formula, space group, system, method, remark, result, lab value
Si8C7Ge, Amm2, -, DFT-HSE06, -, calculated largest gap near E_F 0.618 eV; calculated electronic gap between occupied and empty levels 0.618 eV, -
Cd3 Hg2 Mg1 S6, No. 8, "gallium dopant on a mercury site (GaHg) (site 1 of 2), site fraction 1/6", DFT-r2SCAN, -, calculated largest gap near E_F 1.120 eV; calculated electronic gap between occupied and empty levels 0.000 eV, -
Al1 F7 Mg1 Na2, No. 74, "neutral fluorine vacancy (VF) (next to 1 Al), 44-atom supercell", GW (G0W0@r2SCAN), -, calculated largest gap near E_F 6.478 eV; calculated electronic gap between occupied and empty levels 3.709 eV, -
Al5 Ga1 P3 Sb3, No. 6, -, DFT-HSE06, -, calculated largest gap near E_F 1.053 eV; calculated electronic gap between occupied and empty levels 1.053 eV, -
enargite-type Cu3PS4, -, "iron dopant on a phosphorus site (FeP), site fraction 1/4", DFT-HSE06, "doubtful: the moment doesn't fit the electron count, so bands are partly filled on this k-mesh", calculated largest gap near E_F 1.377 eV; calculated electronic gap between occupied and empty levels 0.000 eV; total magnetic moment per cell 3.25 Bohr magnetons; largest atomic spin magnetic moment 3.628 Bohr magnetons, -
ordered Ba0.8Ca0.2F2, No. 87, "neutral calcium antisite on the barium site (CaBa), 30-atom supercell", DFT-PBEsol, -, calculated largest gap near E_F 6.534 eV; calculated electronic gap between occupied and empty levels 6.534 eV, -
wolframite-type ScNbO4, No. 13, -, GW (G0W0@r2SCAN), -, calculated largest gap near E_F 5.358 eV; calculated electronic gap between occupied and empty levels 5.358 eV, "optical gap 4.8 eV (from a fit with excitons, not a Tauc plot, at room temperature, by diffuse reflectance, on a powder)"
In5GaP4Sb2, Cm, "Al substituting for In (site 2 of 5), 1 in 15", DFT-HSE06, -, calculated largest gap near E_F 0.405 eV; calculated electronic gap between occupied and empty levels 0.405 eV, -
ordered In0.625Al0.375N, No. 6, "neutral indium vacancy (VIn) (site 2 of 4), 32-atom supercell", HISS, -, calculated largest gap near E_F 1.906 eV; calculated electronic gap between occupied and empty levels 1.906 eV; total magnetic moment per cell 3 Bohr magnetons; largest atomic spin magnetic moment 0.697 Bohr magnetons, -
Hg2OCl, P-1, "Cd substituting for Hg (2-fold site), 1 in 16", DFT-r2SCAN, -, calculated largest gap near E_F 2.035 eV; calculated electronic gap between occupied and empty levels 2.035 eV, -
Al1 N4 Sc1 Y2, No. 82, "lead dopant on an aluminum site (PbAl), site fraction 1/4", SCAN, -, calculated largest gap near E_F 0.866 eV; calculated electronic gap between occupied and empty levels 0.000 eV, -
P3 Ru1, No. 2, -, DFT-PBEsol, -, calculated largest gap near E_F 0.985 eV; calculated electronic gap between occupied and empty levels 0.985 eV, -
Be2 La2 O5, No. 15, "neutral oxygen vacancy (VO) (site 3 of 4), 36-atom supercell", DFT-HSE06, -, calculated largest gap near E_F 2.897 eV; calculated electronic gap between occupied and empty levels 2.647 eV, -
ordered Mg0.5Zn0.5Se, No. 8, "aluminum dopant on a zinc site (AlZn) (site 1 of 4), site fraction 1/8", DFT-r2SCAN, -, calculated largest gap near E_F 2.239 eV; calculated electronic gap between occupied and empty levels 0.000 eV, -
I3 Sc1, -, "titanium dopant on a scandium site (TiSc) in a sheet, site fraction 1/8", DFT-HSE06, -, calculated largest gap near E_F 2.545 eV; calculated electronic gap between occupied and empty levels 2.545 eV; total magnetic moment per cell 1 Bohr magnetons; largest atomic spin magnetic moment 0.971 Bohr magnetons, -
γ-TeO2, P212121, "Ga substituting for Te, 1 in 8", DFT-HSE06, -, calculated largest gap near E_F 1.859 eV; calculated electronic gap between occupied and empty levels 1.044 eV; total magnetic moment per cell 1 Bohr magnetons; largest atomic spin magnetic moment 0.242 Bohr magnetons, "undoped TeO2 (P41212): band gap 3.58 eV (powder, 295 K, diffuse reflectance)"